{"formula": "δ-TiCu", "sg": "P4/mmm, No. 123", "xc": "GGA-PBEsol", "enthalpy of formation [eV/atom]": -0.05, "experimental value": "TiCu (P4/nmm): formation enthalpy = -19.2 kJ/mol (powder, high-temperature calorimetry)"}